Q: What does r2SCAN50 give for hexagonal bismuth sulfobromide (P6₃mc) (at the lattice parameters of BiSeBr)?
A: The theoretical smallest direct gap is 4.541 eV.
As measured, BiSBr (Pnma) has a smallest direct gap of 2.03 eV (film, photothermal deflection spectroscopy).

Q: What does HSE06 give for rhombohedral AgCNS (R3m)?
A: The theoretical smallest direct gap is 3.764 eV.

Q: What does HSE06 give for tetragonal sodium azide (I4/mcm)?
A: The theoretical smallest direct gap is 4.992 eV and the hole mass (harmonic mean over directions) is 1.407 m_e.

Task: estimate the r²SCAN result for trigonal Sr₃SSe₂ (P3̄m1).
Answer: theoretical smallest direct gap 3.227 eV

Q: What does HSE06 give for BaSrTe2O6 (R-3)?
A: The theoretical smallest direct gap is 5.041 eV, the hole mass (harmonic mean over directions) is 2.114 m_e, the shear modulus (Hill average) is 21.10 GPa, the Young's modulus (Hill average) is 54.97 GPa, the elastic constant C11 is 99.28 GPa and the elastic constant C12 is 39.65 GPa.

Task: estimate the PBE0 result for YTlPbI6 (P312).
Answer: theoretical smallest direct gap 4.631 eV

Q: What does HSE06+D3(BJ) give for ScBr2I (C2/m) (at 2 GPa)?
A: The theoretical smallest direct gap is 2.793 eV.

Task: estimate the HSE06 result for SrTiF6 (R-3m).
Answer: theoretical smallest direct gap 6.824 eV

Task: estimate the SOGGA result for hexagonal BiTeF (P6₃mc).
Answer: theoretical smallest direct gap 1.403 eV

Q: What does r2SCAN+rVV10 give for tetragonal cadmium oxide (I4/m) (under uniaxial strain of +1.2% in the [100] direction)?
A: The theoretical smallest direct gap is 0.546 eV.
Measurements on unstrained CdO (rocksalt, Fm-3m) find a smallest direct gap of 2.35 eV (direct optical gap).

Task: estimate the LC-ωPBE+SOC result for tetragonal Ba₂Sc₂O₅ (P4/mmm).
Answer: theoretical smallest direct gap 8.108 eV

Q: What does HSE06 give for cubic monocalcium aluminate (Fd3̄m)?
A: The theoretical smallest direct gap is 6.294 eV and the hole mass (harmonic mean over directions) is 2.658 m_e.

Q: What does HISS give for monoclinic Sn₂CdO₂Cl₂ (C2/m)?
A: The theoretical smallest direct gap is 3.487 eV.

Task: estimate the evGW0@r2SCAN result for trigonal ScCu₃In₂O₆ (P3̄m1).
Answer: theoretical smallest direct gap 2.616 eV

Task: estimate the HSE06 result for Ba5Te3SSe (Cm) (+5.4% shear strain between [001] and [010]).
Answer: theoretical smallest direct gap 2.652 eV, energy relative to the unstrained cell 9.440 meV/atom and shear stress 1.406 GPa

Task: estimate the HSE06 result for trigonal KSrRhF₆ (P312) ((112̄0)-plane biaxial strain: +1%).
Answer: theoretical smallest direct gap 4.530 eV

Task: estimate the WC result for GaBAs2 (R3m).
Answer: theoretical smallest direct gap 0.321 eV

Q: What does HSE06@PBE give for KAsF6 (R-3)?
A: The theoretical smallest direct gap is 7.806 eV.

Task: estimate the PBEsol0 result for trigonal KGeO₆I (P312) (under uniaxial strain of +1.2% in the [11̄00] direction).
Answer: theoretical smallest direct gap 5.730 eV, energy relative to the unstrained cell 1.073 meV/atom and uniaxial stress, positive in tension 2.006 GPa

Task: estimate the HSE06 result for CsCd4P3 (P4/mmm).
Answer: theoretical smallest direct gap 1.034 eV

Q: What does vdW-DF2 give for zinc blende cadmium sulphide (under uniaxial strain of -0.75% in the [111] direction)?
A: The theoretical smallest direct gap is 0.633 eV.
Experimentally, unstrained CdS (zincblende, F-43m) has a band gap of 2.53 eV (0 K, direct).

Q: What does r²SCAN give for orthorhombic PbHgTe₂ (Pmn2₁) (at 1 gigapascals)?
A: The theoretical smallest direct gap is 0.793 eV.

Q: What does B3LYP give for trigonal SnHgS₂ (P3m1) (uniaxial ε_[112̄0] = +1.5%, ε_⊥ = 0)?
A: The theoretical smallest direct gap is 1.838 eV.

Task: estimate the HSE06+D3(BJ) result for trigonal AlAsSiS (P3m1).
Answer: theoretical smallest direct gap 2.747 eV

Q: What does PBEsol0 give for Ga2BN2P (Imm2)?
A: The theoretical smallest direct gap is 3.009 eV.

Q: What does AM05 give for monoclinic Mg₄NbBiN₆ (Cm)?
A: The theoretical smallest direct gap is 1.616 eV.

Task: estimate the optB86b-vdW+U result for chalcopyrite copper aluminum ditelluride ((001)-plane biaxial strain: -0.8%).
Answer: theoretical smallest direct gap 1.481 eV
In experiments on unstrained CuAlTe2 (I-42d), the band gap is 2.06 eV.

Q: What does HSE03 give for Fr2AgGaF6 (Fm-3m)?
A: The theoretical smallest direct gap is 4.560 eV, the shear modulus (Hill average) is 7.45 GPa, the Young's modulus (Hill average) is 21.06 GPa, the elastic constant C11 is 42.94 GPa, the elastic constant C12 is 39.62 GPa and the elastic constant C44 is 17.65 GPa.

Task: estimate the HSE06 result for alpha-TeO2 (P41212) (-3% biaxial strain in the (110) plane, other dimensions held).
Answer: theoretical smallest direct gap 4.135 eV
When unstrained TeO2 (alpha-TeO2 (paratellurite), P41212) is measured, the smallest direct gap is 3.79 eV (powder, diffuse reflectance spectroscopy).

Task: estimate the r²SCAN result for triclinic ZnCdSn₂P₃As (P1).
Answer: theoretical smallest direct gap 0.755 eV

Task: estimate the DD-RSH-CAM result for MgCd2ZnSe4 (Pm) (at 1 GPa).
Answer: theoretical smallest direct gap 2.676 eV

Task: estimate the HSE06 result for M-YTaO4 (C2/c) (+3% uniaxial strain along [100], other dimensions held).
Answer: theoretical smallest direct gap 5.938 eV, energy relative to the unstrained cell 9.240 meV/atom and uniaxial stress, positive in tension 7.572 GPa
Measurements on unstrained YTaO4 (C2/c) find a band gap of 5.0 eV (transmittance).